Sr4Pd2Au in R-3m by DFT (r2SCAN) → density 5.959 g/cm³, mean distance to the nearest neighbour 3.249 Å, lattice constant a 5.304 Å, lattice constant c 26.09 Å, mean distance from the Sr site to its first shell of neighbours 3.252 Å
PtPdLiGa in P4mm by RPA@r2SCAN → formation energy -0.63 eV per atom
MoWS2Se2 in R3m, no. 160 by SG4 (remark: doubtful: it includes the strain energy of another functional's geometry) → formation energy -0.78 eV per atom
BiCu2AgSe4 in I-42m, no. 121 by DFT (r2SCAN) → density of states within about 0.2 eV of the Fermi level 0.571 states/eV per atom, shear modulus (Hill average) 13.46 GPa, Young's modulus (Hill average) 37.51 GPa, elastic constant C11 69.02 GPa, elastic constant C12 53.05 GPa, elastic constant C13 52.86 GPa
Ba3ZnP2O in P4/mmm, at 3 GPa by DFT (r2SCAN) → hole mass (harmonic mean over directions) 0.346 m_e
Co2Si3Ge in Pn-3m, no. 224 by DFT (r2SCAN) → formation energy -0.29 eV per atom
MgGaB4 in P6/mmm by HSE12 → calculated band gap 0.00 eV
Nb3ZrSe8 in R-3m, no. 166, -1.2% biaxial strain in the (0001) plane by r2SCAN+rVV10 → strain normal to the (0001) plane 0.535 %
SnCr2Ag2S6 in C2/m, no. 12, C2/m order with 33% unlike pairs by DFT (r2SCAN) (remark: doubtful: the cells may differ in a second way, such as a distortion that only some of them made, so their differences needn't come from the stated change) → density 4.636 g/cm³, mean distance to the nearest neighbour 2.433 Å, lattice constant c 13.68 Å, β of the conventional cell 98.68 °
InAl4PAs4 in R3m by DFT (LDA) → formation energy -0.44 eV per atom
Mg2Fr4TeSe3 in Cm, no. 8 by DFT (PBEsol) → electron effective mass 0.20 electron masses
Ni6IrFe in P4/mmm, no. 123 by PBEsol+SOC → density of states within about 0.2 eV of the Fermi level 1.409 states/eV per atom, largest spin moment on one atom 2.870 μB, largest orbital moment on one atom, in size 0.102 μB
Na2SeS in P6_3mc, no. 186, +1.6% biaxial strain in the (10-10) plane by LMBJ → hole mass (harmonic mean over directions) 1.423 m_e
Mo7Nb in P4/mmm, no. 123 by r2SCAN-L → density of states within about 0.2 eV of the Fermi level 0.546 states/eV per atom
ReCa2O4 in I4/mmm, no. 139 by DFT (PBEsol) → volume 12.6 Å³ per atom
MnAg4Sn in R3m by PET-OMat-S (machine-learned potential) → highest zone-centre vibration of the computed cell 247.1 cm⁻¹
InB4P2As3 in Imm2, no. 44 by PET-MAD-S 1.6 (machine-learned potential) → volume 14.9 Å³ per atom
PbSi3CGe3 in P3m1, no. 156 by PET-OMAD-S (machine-learned potential) → formation energy 0.32 eV per atom
PbSiGe2 in Amm2, no. 38, +1.6% uniaxial strain along [100], other dimensions held by hybrid DFT (HSE06) → calculated band gap 0.00 eV
antiperovskite Ba3SnO in Pm-3m by PBE0-1/3 → volume 32.7 Å³ per atom; vs experimental value: volume 32.34 Å³/atom (diffraction)
CrFePt6 in P4/mmm, -1.6% biaxial strain in the (110) plane by DFT (PBEsol) → calculated band gap 0.00 eV
CuAg8 in C2/m, no. 12 by WC → density of states within about 0.2 eV of the Fermi level 0.239 states/eV per atom
BiIn2Cu3 in Amm2, no. 38 by vdW-DF-C09 → formation energy 0.20 eV per atom
NiPtBa2Sb2 in P-6m2, no. 187 by WC → formation energy -0.76 eV per atom